* Al1 Br6 Cl2 Pa1 (#5): r²SCAN average volume per atom 36.3 Å3/atom
* Ba3 La9 N1 O15 (#6): r²SCAN average volume per atom 17.7 Å3/atom
* Hf2 N9 Sc1 Ti6 (#162): r²SCAN average volume per atom 10.2 Å3/atom
* W3MoS8 (P-6m2): r2SCAN+D4 average volume per atom 18.2 Å3/atom
* 2H-MoTe2 (P63/mmc): r2SCAN+D4 average volume per atom 25.9 Å3/atom [experiment: volume = 24.96 Å³/atom (diffraction)]
* InZr4N3 (P63/mmc): r²SCAN average volume per atom 14.7 Å3/atom
* BaFeRh3As3 (Cmme): r²SCAN average volume per atom 19.0 Å3/atom
* Ba2PaAs3 (C2/m): r2SCAN+rVV10 average volume per atom 31.7 Å3/atom